formula; space group; case; method; average volume per atom [A^3/atom]; experimental value
Sn3PdSr; Fmm2; -; optB88-vdW; 28; Sn3PdSr (I4mm): volume = 25.77 Å³/atom (diffraction)
MgInGaO4; R3m; -; DFT-PBEsol; 12; -
GaIn2N3; Imm2; -; DFT (LDA); 14; -
ilmenite-type NbLiO3; -; -0.5% biaxial strain in the (0001) plane; PET-OMat-S (machine-learned potential); 12; unstrained NbLiO3 (R-3): volume = 11.26 Å³/atom (diffraction)